rVV10 predicts that C₂Cl₄N₃P (Cmcm, no. 63) (at 6 gigapascals) has a cell volume per atom of 16 A^3/atom. WC gives TlAgPtF₆ (P312, no. 149) a harmonic average of the effective mass of holes over crystal directions of 3.303 m₀. DFT (LDA) gives TaNbIr (Fmmm, no. 69) (remark: doubtful: it includes the strain energy of another functional's geometry) an E_form of -0.4 eV per atom. r²SCAN+D3(BJ) gives BiSbP₂Te₆ (Cm, no. 8) (under biaxial strain of -4.5% in the (100) plane) a first-shell Te bond distance (max.) of 3.106 Å and an ε_⊥ (normal to the (100) plane) of 3.704 %. hybrid DFT (HSE06) gives SrTiPb2O6 (F-43m) a cell volume per atom of 13 A^3/atom. DFT (PBEsol) predicts that Sc₂Zr₆SO (Fm3̄m, no. 225) has a cell volume per atom of 20 A^3/atom. HSE06@PBE gives ordered MoS₀.₅Se₁.₅ (P3m1, no. 156) (under biaxial strain of +3% in the (0001) plane) a computed band gap of 0.7 eV. SevenNet-0 (machine-learned potential) gives RbPbBi (P6₃mc, no. 186) (constrained to the RbSnBi lattice) a single-crystal elastic constant C44 of 6.38 GPa, a ν_VRH of 0.330, a polycrystalline longitudinal sound velocity of 1.794 km/s, a polycrystalline shear wave velocity of 0.904 km/s and a θ_D from the mean sound velocity of 85.82 K. PET-OMat-S+D3(BJ) (machine-learned potential) gives CH6BF4N3 (R3m) a cell volume per atom of 9 A^3/atom. In experiments on it, the volume is 9.73 Å³/atom (diffraction). DFT (PBEsol) predicts that InCr₄NiSe₈ (F4̄3m, no. 216) (uniaxially strained by +2.25% along [001]) (remark: doubtful) has a computed band gap of 0.0 eV. DFT (LDA) predicts that C₃H₃IN₂O₃ (P2₁/m, no. 11) has a computed band gap of 2.8 eV. DFT (r2SCAN) gives Sc₆FeZn₅ (Immm, no. 71) a cell volume per atom of 18 A^3/atom. r²SCAN+D3(BJ) gives ordered ZrS₀.₂Se₁.₈ (P3m1, no. 156) (under biaxial strain of -3% in the (0001) plane) a strain energy of 21.50 meV/atom and a ⟨σ_∥⟩ (tension positive) of -4.785 GPa. PBEsol+SOC predicts that VCd3 (Pm-3m) (-1.5% uniaxial strain along [110]) (remark: not the ground state) has a DOS within ~0.2 eV of E_F of 0.879 states/eV per atom, a maximum spin magnetic moment on a single atom of 2.390 μ_B and a highest atom-resolved orbital moment m_L in absolute value of 0.084 μ_B. OFR2 predicts that Co₄ZnSi₃ (R3, no. 146) (remark: doubtful: it includes the strain energy of another functional's geometry) has an E_form of -0.4 eV per atom. hybrid DFT (HSE06) predicts that CrRh₂Ni₉ (P4/mmm, no. 123) has a computed band gap of 0.0 eV. DFT (r2SCAN) gives Fe₃Al (I4/mmm, no. 139) ((001) biaxial strain, ε_∥ = -3%, ε_⊥ = 0) a magnetic moment per atom of 1.6 μB per atom. In experiments on unstrained Fe3Al (Fm-3m), the saturation moment per atom is 1.3 μB. LDA+SOC predicts that Ta6PtAl2 (P-62m) has a DOS within ~0.2 eV of E_F of 0.500 states/eV per atom. HSE12 gives XeC₂O₄F₂ (C2/m, no. 12) (remark: doubtful) a harmonic average of the effective mass of holes over crystal directions of 4.760 m₀. SCAN predicts that CsSrCaO₆Br (R3, no. 146) (constrained to the CsSrCaO₆I lattice) has a computed E_g (direct) of 1.805 eV. rev-vdW-DF2 predicts that ordered Mg₀.₅Zn₀.₅GeO₂ (Pmm2, no. 25) has a ρ of 3.949 g cm⁻³, a nearest-neighbor distance averaged over all atoms of 2.017 Å, a cell length a of 5.343 Å, a unit cell dimension b of 5.367 Å, a length of lattice vector c of 4.384 Å and an average Ge-site bond length (4 nearest neighbors) of 2.086 Å. DFT (r2SCAN) predicts that Ti₄RhCo₃ (P4/mmm, no. 123) has a magnetic moment per atom of 0.4 μB per atom. DFT (PBEsol) predicts that Co₂PtNi₃ (P3m1, no. 156) (under biaxial strain of -3.6% in the (0001) plane) (remark: doubtful) has a magneto-crystalline anisotropy energy per atom (positive values indicate an easy axis) of 0.249 meV/atom and a K_u of 3.656 MJ/m³. DFT (PBEsol) predicts that ordered Sr₀.₅Ca₀.₅Cu₂O₂ (I4̄m2, no. 119) (sheared by +4.5% between the [100] and [001] axes) has a m_e* of 0.26 m₀. HISS predicts that Ca₃LaRh₄Sn₈ (Cm, no. 8) (at 3 gigapascals) has a DOS within ~0.4 eV of E_F of 0.254 states/eV per atom. r²SCAN+rVV10 predicts that Ti₂PdNiSi₄ (Pm, no. 6) (uniaxially strained by -1.2% along [010]) has a DOS within ~0.2 eV of E_F of 0.366 states/eV per atom, a strain energy of 1.016 meV/atom and an axial stress under uniaxial loading (tensile positive) of -1.800 GPa. evGW0@r²SCAN gives Nb₃VO₈F₄ (Pmm2, no. 25) (constrained to the TaNb₃O₈F₄ lattice) a computed E_g (direct) of 3.333 eV. WC predicts that PbMg₂SeTe₂ (Cm, no. 8) has a harmonic average of the effective mass of holes over crystal directions of 0.618 m₀. r²SCAN+D3(BJ) predicts that C₁₆H₄Cl₄N₄ (P1̄, no. 2) (under biaxial strain of +0.5% in the (010) plane) has a cell volume per atom of 13 A^3/atom. Measurements on unstrained C16H4Cl4N4 (P-1) find a volume of 12.89 Å³/atom (296 K, diffraction). SevenNet-0 (machine-learned potential) gives ordered IrSnSe₀.₅S₀.₅ (Pc, no. 7) a cell volume per atom of 20 A^3/atom. vdW-DF-C09 gives ordered Ta₀.₅Nb₀.₅Ir₃ (P6̄m2, no. 187) (under biaxial strain of +4.5% in the (0001) plane) a DOS within ~0.2 eV of E_F of 0.472 states/eV per atom. DFT (r2SCAN) predicts that Mg₆SnO₈ (Fm3̄m, no. 225) (under biaxial strain of -1.5% in the (001) plane) has a strain energy of 4.395 meV/atom and a ⟨σ_∥⟩ (tension positive) of -4.391 GPa.